First-principles data

compound	space group	experiment	theory	cell length a [Å]	c-axis length [Å]	volumetric mass density [g/cc]	average nearest-neighbour interatomic distance [Å]
Cu2TlSe2	I4/mmm	a = 3.857, c = 14.041 Å (300 K, powder X-ray diffraction)	DFT-PBEsol	3.783	14.10	8.055	2.617